Simulation summary

When In (Cmce) is calculated with LDA, the electronic density of states near the Fermi level (within about 0.2 eV) is 0.247 states/eV per atom and the average Fermi velocity is 7.383 10⁵ m/s. We ran PBE on orthorhombic NiAl₂ (Immm, orthorhombic) and found that its electronic density of states near the Fermi level (within about 0.2 eV) is 0.267 states/eV per atom and its average Fermi velocity is 7.791 10⁵ m/s. Experimentally, bulk MgSiAs2 (I-42d) has a band gap of 1.83 eV. We ran r2SCAN on the (110) chalcopyrite MgSiAs₂ surface (I4̄2d, tetragonal) (8.4 Å thick film) and found that its calculated bandgap is 1.09 eV. When the (0001) surface of Mg2Pt3O8 (R-3m) (14.5 Å film) is calculated with PBEsol, the IP is 6.70 eV.